First-principles data

Cu24SbP7Se16S16 [Cm], carriers: electrons by HSE06 -> smallest same-k energy difference, up to 5 eV, between the lowest conduction band and the next near the conduction band minimum in HSE06 without spin-orbit interaction 0.32 eV
PbSb2O6-type CaSb2O6 [P-31m], pH: 7 by a Pourbaix diagram (r2SCAN, with tabulated energies of ions and oxides) -> Gibbs free energy relative to the stable Pourbaix phases at 1.23 V and pH 7 0.00 eV atom⁻¹, atomic fraction lost to dissolution or gas evolution at pH 7 and 1.23 V (excluding O and H) 0.00 %, PBR based on oxygen-containing solid products (pH 7, 1.23 V) 0.0
HgCdTe2 [R3m] by r2SCAN+rVV10 -> ΔHf -0.34 eV atom⁻¹
Ni5Si3 [P6_3/mcm] by r²SCAN -> majority-minus-minority spin polarisation of the current 0.00 %, smallest principal plasma frequency 3.13 eV, largest principal plasma frequency 4.36 eV, resistivity × mean free path (ρλ) 16.7 10⁻¹⁶ Ω m², (ρλ)_min (best transport axis) 11.3 10⁻¹⁶ Ω m², ρλ figure of merit along the least favorable axis 22.0 10⁻¹⁶ Ω m²
AgZn2InS4 [I-42m], neutral S vacancy by r2SCAN+rVV10 -> net magnetic moment of the vacancy supercell relative to the pristine supercell 0.00 μB
GdPd3As2 [C2/m] by r²SCAN -> ΔHf -0.84 eV atom⁻¹
CdI2-type GeI2 by rev-vdW-DF2 -> ΔHf -0.35 eV atom⁻¹ [expt.: formation enthalpy -92 kJ/mol (298 K)]
CdMoN2 [P63mc], (10-11) surface by r2SCAN+rVV10 -> E_surf 1.80 J/m^2
MgCd4Te5(1110) surface [I-4m2] by the study of adsorption in HSE06 (starting from r2SCAN+rVV10's structures) -> HSE06 adsorption energy of CO -0.36 eV
HfSi2O6 [C2/c] by r2SCAN+rVV10 -> magnetization M 0.00 μB/atom
AgAlS2(10-11) surface [P3m1] by r²SCAN -> E_surf 0.35 J/m^2
Y2Ge2O7 [P4_12_12] by r²SCAN -> ΔHf -2.85 eV atom⁻¹
NaSbF4 [P2_1/c] by r2SCAN+rVV10 -> energy of exfoliation 26.7 meV/Å², exfoliation energy per unit area without the van der Waals term 15.1 meV/Å²
CoGa2 [P4/mmm], Pt at infinite dilution by r²SCAN -> solution enthalpy ΔH_sol of platinum -0.69 eV, solution enthalpy ΔH_sol of Pt at the solid solubility limit 0.73 eV, relaxation volume of the Pt solute 2.5 Å3
Ca2Bi2Se5 [P-3m1] by HSE06+D3 -> theoretical min. direct gap 1.28 eV, theoretical band gap including spin-orbit coupling 0.49 eV, D_calc 6.25 g/cm^3, E_hull (compound itself excluded from the hull) 17 meV per atom
Ge38Sb7PI8 [R3] by HSEsol -> theoretical E_gap 1.75 eV
Pb2SiS4 [P21/c] by r²SCAN -> D_calc 5.24 g/cm^3, E_hull (compound itself excluded from the hull) 5 meV per atom, cohesive energy (E_coh) 3.91 eV atom⁻¹ [expt.: density 5.51 g/cm³ (monoclinic, calculated from X-ray cell)]
marcasite-type RuTe2, nonmagnetic calculation by r2SCAN+rVV10 -> D_calc 8.63 g/cm^3, cohesive energy (E_coh) 4.31 eV atom⁻¹ [expt.: RuTe2 (pyrite, Pa-3): density 9.066 g/cm³]
LiTmTe2 [P-3m1], neutral Te vacancy, Te-rich by r2SCAN+rVV10 -> formation energy 4.40 eV
Cu2CdSiTeSe3 [Cm] by DD-r2SCANH with spin-orbit coupling -> theoretical E_gap 1.27 eV
ScTi9N9 [P-1] by r²SCAN -> E_surf for the lowest-energy termination of the most easily formed face 1.49 J/m^2, WF of the most easily formed facet in its most stable termination 2.66 eV
Sr2RhTaO6 [I4/m] by r2SCANh -> magnetization M 0.00 μB/atom
FePtSb4 [P2_1/c] by r²SCAN -> modulus of elasticity in shear 55 GPa, Young's modulus 137 GPa
Co2TaGa [Fm-3m] by r²SCAN -> maximum atomic magnetic moment μ_max 1.16 μB, magnetic polarization J 0.45 T, absolute spin polarisation at the Fermi level 100 %, ferromagnetic stabilization energy relative to the lowest competing magnetic order 131 meV per magnetic atom
Tl2Cu2GeTe4(101) surface [Ibam] by r²SCAN -> E_surf 0.21 J/m^2
HfZr5C4 [C2/m] by r²SCAN -> bulk elastic modulus 164 GPa
LuPtGa5 [P4/mmm], neutral Ga vacancy by r²SCAN -> net magnetic moment of the vacancy supercell relative to the pristine supercell 0.00 μB
Ba2VSe4 [P21/m] by r²SCAN -> bulk elastic modulus 27 GPa
orthorhombic MgGeN2 [Pna21], (010) surface, atoms: as cut by r2SCAN+rVV10 -> semilocal ionization energy 5.94 eV, electron affinity (semilocal DFT) 2.59 eV
HfBeBi(201) surface [P4/nmm] by r2SCAN+rVV10 -> work function φ 4.23 eV
Zr2N [P4_2/mnm] by r²SCAN -> E_surf for the lowest-energy termination of the most easily formed face 1.93 J/m^2
Zn7Be8PdS16 [P1] by r²SCAN -> average volume per atom 17.0 Å^3/atom